Computed values

Sn3GeSi2N8 [Pm, monoclinic], -1.2% biaxial strain in the (001) plane; PBEsol; longest distance from Sn to its first shell of neighbours: 2.108 Å; strain normal to the (001) plane: 1.070 %
Heusler TiCo2Sn [Fm-3m]; SevenNet-0 (machine-learned potential); formation energy: -0.4 eV/atom [experiment: formation enthalpy -0.398 eV/atom (powder, 298 K, high-temperature direct synthesis calorimetry)]
Eu3SrO4 [Pm-3m, cubic]; MACE-MPA-0 (machine-learned potential); lowest optical phonon at the zone centre (negative if imaginary): 94.56 cm⁻¹
SnSiO4 [Cmmm, orthorhombic]; PBE; shear modulus (Hill average): 122.2 GPa; Young's modulus (Hill average): 309.8 GPa; Poisson's ratio (Hill average): 0.268; longitudinal speed of sound in a polycrystal: 8.213 km/s; transverse speed of sound in a polycrystal: 4.627 km/s
AlIn2Cu3O6 [C2/m, monoclinic]; PBE (remark: doubtful: it includes the strain energy of another functional's geometry); formation energy: -1.3 eV/atom
trilithium tantalate (Li3TaO4) [Pmn2_1, orthorhombic], -0.5% uniaxial strain along [001]; HSE06; computed smallest direct gap: 7.257 eV [experiment: unstrained Li3TaO4 (alloy, Fm-3m): smallest direct gap 4.95 eV (diffuse reflectance)]
Zn2SSe [P-4m2, tetragonal]; PET-MAD-S 1.6 (machine-learned potential); volume: 21 Å³/atom
Al6CuPt2 [P-3m1, trigonal], at 2 GPa; TPSS; density of states within about 0.2 eV of the Fermi level: 0.334 states/eV per atom
NbNaS2 [P6_3/mmc, hexagonal], -3% biaxial strain in the (10-10) plane; PET-OMAD-S (machine-learned potential); volume: 17 Å³/atom [experiment: unstrained NbNaS2 (P63/mmc): volume 17.81 Å³/atom (diffraction)]
PtNiCu6 [P4/mmm]; PBEsol (remark: without LO-TO splitting); highest zone-center phonon: 292 cm-1
Rb2O6BrCl [Cm, monoclinic]; SevenNet-l3i5 (machine-learned potential); shear modulus (Hill average): 8.01 GPa; Young's modulus (Hill average): 20.36 GPa
Ti2HfPb3O9 [Cmmm, orthorhombic]; r2SCAN; formation energy: -2.6 eV/atom